When Ni₂PtPd₅Co₄ (No. 1) (ordered, space group P1, 40% unlike pairs) is calculated with r2SCAN+rVV10, the magnetic moment is 0.96 μB/atom.
When InBi₂Se₄Cl (No. 12) is calculated with HSE06, the calculated band gap is 1.64 eV.
We ran LDA on PbSiC₂ (No. 25) and found that its density of states within about 0.2 eV of the Fermi level is 0.324 states/eV per atom.
When C₂H₅N₃O₃ (No. 9) (at p = 1 GPa) is calculated with LDA, the electron effective mass is 2.14 m_e.
We ran HSE06@PBE on CsIO₃ (No. 160) (under biaxial strain of -2.4% in the (0001) plane, other dimensions fixed) and found that its calculated smallest direct gap is 3.883 eV. When unstrained CsIO3 (R3m) is measured, the band gap is 4.2 eV (powder).
We ran B1WC on ordered Sn₀.₄₅Ge₀.₁₅Si₀.₄ (No. 5) (+2% [001] uniaxial strain) and found that its calculated smallest direct gap is 0.404 eV.
When Hf₃CN₂ (No. 12) (ordered, space group C2/m, 50% unlike pairs) is calculated with r2SCAN, the density of states within about 0.4 eV of the Fermi level is 0.248 states/eV per atom.
We ran HSE06+D3 on C₄H₁₂Br₄FeAs (No. 216) (+3% [001]/[110] shear strain) and found that its largest spin moment on one atom is 3.949 μB, its energy relative to the unstrained cell is 0.171 meV/atom and its shear stress is 0.111 GPa.
When Pt₂Nb₃ (No. 194) (same cell size and shape as Mo₃Pt₂) is calculated with PBEsol, the mean distance to the nearest neighbour is 2.586 Å and the mean distance from the Nb site to its first shell of neighbours is 2.661 Å.
When Mg3Al2O6 (R3m) is calculated with r2SCAN, the formation energy is -3.05 eV/atom.
We ran PBEsol on HfTiRh6In4 (Amm2) (-1% biaxial strain in the (001) plane) and found that its volume is 15.9 Å³/atom.
We ran HSE06 on Ag₃Ta (No. 187) and found that its density of states within about 0.2 eV of the Fermi level is 0.396 states/eV per atom, its mean Fermi velocity is 6.745 10⁵ m/s, its shear modulus (Hill average) is 40.29 GPa, its Young's modulus (Hill average) is 108.4 GPa, its elastic constant C11 is 196.0 GPa and its elastic constant C12 is 111.4 GPa.